First-principles data

PBE gives cubic AlMo<sub>4</sub>Se<sub>8</sub> [F-43m, #216] a V/N of 20.9 Å3/atom.

PET-OMat-S (machine-learned potential) predicts that orthorhombic As<sub>2</sub>PbS<sub>4</sub> [Pnma, #62] (external pressure of 2 GPa) has a V/N of 22.1 Å3/atom. In the lab, As2PbS4 (Pnma) at ambient pressure shows a volume of 23.16 Å³/atom (diffraction).

PBEsol predicts that cubic NbTi [Pm-3m, #221] has a V/N of 16.7 Å3/atom.

PW91 predicts that WC-type niobium nitride [P-6m2, #187] has a V/N of 11.0 Å3/atom. Measurements on NbN (P-6m2) find a volume of 10.44 Å³/atom (diffraction).

PET-OMat-S+D3(BJ) (machine-learned potential) gives Hg2Cd2SeSTe2 [Pmm2] (+1% biaxial strain in the (001) plane) a V/N of 31.1 Å3/atom.

revPBE gives cubic AlMoRu<sub>2</sub> [Fm-3m, #225] (external pressure of 3 GPa) a V/N of 14.3 Å3/atom.

PBEsol gives tetragonal Al<sub>3</sub>As<sub>2</sub>P [I-4m2, #119] a V/N of 22.1 Å3/atom.

SevenNet-0 (machine-learned potential) predicts that monoclinic GePt<sub>2</sub>Si [P2<sub>1</sub>/m, #11] has a V/N of 16.3 Å3/atom.

GFN1-xTB (tight binding) gives cubic AlGa<sub>3</sub>P<sub>4</sub> [P-43m, #215] ((001) biaxial strain, ε = +2.4%) a V/N of 22.7 Å3/atom.

vdW-DF-C09 predicts that MgZnSSe [P3m1] (+0.8% uniaxial strain along [0001]) has a V/N of 22.7 Å3/atom.

MACE-MPA-0 (machine-learned potential) gives Ta2O5 [Pbam] (-1.2% biaxial strain in the (010) plane) (remark: doubtful: it relaxed to a cell whose proportions differ from the given one's by over 8%) a V/N of 17.0 Å3/atom. As measured, unstrained Ta2O5 (Pmmm) has a volume of 12.73 Å³/atom (diffraction).

revPBE predicts that cubic NiPtSi [F-43m, #216] (external pressure of 5 GPa) has a V/N of 14.6 Å3/atom.

r2SCAN predicts that monoclinic Ge<sub>2</sub>Si<sub>3</sub> [C2/m, #12] ((001) biaxial strain, ε = +2%) has a V/N of 21.7 Å3/atom.

PBEsol predicts that Y6ScAlN8 [P2/m] (+1% uniaxial strain along [100]) has a V/N of 13.3 Å3/atom.

PBE predicts that trigonal AlRhTi [P3m1, #156] has a V/N of 15.4 Å3/atom.

PET-OMat-S (machine-learned potential) predicts that A15-type GeV<sub>3</sub> ((001) biaxial strain, ε = -1.5%) has a V/N of 13.3 Å3/atom. Experimentally, unstrained GeV3 (Pm-3n) has a volume of 13.69 Å³/atom (diffraction).

MACE-MPA-0 (machine-learned potential) predicts that orthorhombic Mo<sub>5</sub>Ta<sub>3</sub> [Pmmm, #47] has a V/N of 16.6 Å3/atom.

PBEsol gives Au2Bi2SnSb [Pmm2] a V/N of 26.7 Å3/atom.

MACE-MPA-0 (machine-learned potential) gives cubic thorium hexaboride [Pm-3m, #221] ((001) biaxial strain, ε = -1.6%) a V/N of 9.6 Å3/atom. In experiments on unstrained ThB6 (Pm-3m), the volume is 9.80 Å³/atom (diffraction).

PBEsol gives monoclinic Ni<sub>3</sub>PtSi<sub>4</sub> [Pm, #6] a V/N of 12.6 Å3/atom.

PBEsol gives trigonal Ba<sub>2</sub>KNb<sub>3</sub>O<sub>9</sub> [P-3m1, #164] a V/N of 13.2 Å3/atom.

vdW-DF-cx gives trigonal C<sub>3</sub>GePb<sub>4</sub> [P3m1, #156] a V/N of 22.2 Å3/atom.

PBEsol gives purple plague (AuAl<sub>2</sub>) a V/N of 18.0 Å3/atom. Experimentally, AuAl2 (Fm-3m) has a volume of 18.00 Å³/atom (diffraction).

PBEsol gives hexagonal Ge<sub>3</sub>Si [P-6m2, #187] (+3% uniaxial strain parallel to [0001]) a V/N of 22.6 Å3/atom.